CuPS₄Ti₃ (P2/m, #10) | r2SCAN meta-GGA | volume 16.7 Å³ per atom
L-SbOF (Pnma) | r2SCAN meta-GGA | volume 16.9 Å³ per atom [experimental value: volume 16.62 Å³/atom (diffraction)]
K₂NiP (Cmcm, #63) | r2SCAN meta-GGA | volume 25.4 Å³ per atom
Mg3BN3 (P63/m) | r²SCAN+rVV10 | volume 10.0 Å³ per atom [experimental value: Mg3BN3 (P63/mmc): volume 12.46 Å³/atom (diffraction)]
BHf₂Tl₂ (P3̄m1, #164) | r2SCAN meta-GGA | volume 20.4 Å³ per atom
cubic antiperovskite ILi₃O | r2SCAN meta-GGA | volume 14.1 Å³ per atom
Ir₂Se₄Zn (P3̄m1, #164) | r2SCAN meta-GGA | volume 22.2 Å³ per atom
Bi₃LaSnTi₃ (Fmmm, #69) | r2SCAN meta-GGA | volume 24.4 Å³ per atom